* Al₄Se₃S in P3m1: rev-vdW-DF2 electron effective mass m* 0.60 mₑ
* YMn₃Fe₄O₁₂ in Immm: PBE+U total magnetic moment per atom 0.2 μ_B/atom
* TaAs₂ in C2/m: PBE heat of formation -0.5 eV per atom
* Cs₂LiMnC₆N₆ in Fm3̄m: PBE highest spin moment of any atom 1.802 μB
* Li₂NbBiO₆ in R3: PBE hole effective mass (harmonic mean over directions) 2.215 mₑ
* Re₂SeTe₃ in P3m1, at a pressure of 6 GPa: rVV10 calculated electronic band gap 0.0 eV
* SnPbSSe, sheet: HSE06 (remark: doubtful) IP 3.8 eV
* AlPAs₂ in P3̄m1, lattice parameters set to AlBAs₂ values: PBEsol density of states within about 0.2 eV of the Fermi energy 0.396 states/eV per atom
* zinc-blende CdS in F4̄3m: PBE unit-cell edge length a 5.916 Å, mass density 4.635 g/cm³, mean nearest-neighbour distance 2.562 Å, shortest Cd–X distance (X any atom) 2.562 Å; vs lab value: a = 5.82 Å (zincblende, synthetic), density = 4.82 g/cm³ (cubic)
* In₃GaP₃As in R3m, biaxially strained by +1% in the (0001) plane: PBEsol average volume per atom 25 Å^3/atom
* rock-salt RbH in Fm3̄m: PBEsol calculated electronic band gap 2.7 eV; vs lab value: band gap = 4.91 eV (powder, optical transmission)
* RhSi in P21/c, -0.5% biaxial strain in the (100) plane: PET-OMAD-S (machine-learned potential) average volume per atom 13 Å^3/atom; vs lab value: unstrained RhSi (P21/c): volume = 13.04 Å³/atom (diffraction)
* Ti3AlC in Pm-3m: PBEsol average volume per atom 14 Å^3/atom
* NbMo in Pm3̄m: MACE-MPA-0 (machine-learned potential) average volume per atom 17 Å^3/atom
* CuGaCl₄ in P2/m: PET-OMAD-S+D3(BJ) (machine-learned potential) (remark: without LO-TO splitting) highest Γ-point phonon frequency 308 cm-1
* Mg₂ZnP₂ in I4/mmm: PET-OMat-S (machine-learned potential) average volume per atom 21 Å^3/atom